* LuAlO3 (Pnma), neutral Al vacancy, Al-rich: r2SCAN ΔE_f 12.90 eV
* hexagonal Zr9Re4B (No. 194): r2SCAN ΔH_f -0.31 eV atom⁻¹
* orthorhombic ordered Sr0.5Ca0.5HfO3 (No. 44): r2SCAN electronic dielectric permittivity ε_el (r2SCAN meta-GGA) 4.08
* tetragonal MgNi2Pt9 (No. 123): r2SCAN ΔH_f -0.27 eV atom⁻¹
* orthorhombic Cs3La3HgCd2Se9 (No. 63): HSE06 calculated band gap 2.76 eV
* orthorhombic Pd3B (No. 62), point defect H(i): r2SCAN binding energy for single-H insertion -0.22 eV, V(host + one H atom) − V(host) 2.4 Å^3, total magnetic moment of the cell with one extra H atom relative to the pristine cell 0.00 Bohr magnetons
* tetragonal Tl2ZnSnTe4 (No. 121), point defect Va(Te)[0]: r²SCAN+rVV10 M_tot(with vacancy) − M_tot(pristine) 0.00 Bohr magnetons
* Hf2TiN3 (I4/mmm), (001) surface: the study of adsorption in HSE06+D4 (starting from r²SCAN's structures) H* adsorption energy ΔE_ads (hybrid DFT, HSE06+D4) -0.29 eV
* orthorhombic Li2CuO2 (No. 71): r2SCAN total magnetic moment per atom 0.00 μ_B/atom [lab value: saturation moment per atom 0.198 μB (single crystal, in a saturating field, 1.45 K, pulsed-field magnetization to 60 T)]
* tetragonal Tl2Cd5Se8 (No. 119): r²SCAN+rVV10 ΔH_f -0.55 eV atom⁻¹
* Na3Zn2SbO6 (C2/m): r2SCAN K_0 113 GPa
* rhombohedral ordered GeTe0.5Se0.5 (No. 166), (10-17) face: r2SCAN (remark: perhaps lowered by a distortion) E_surf 0.18 J m⁻²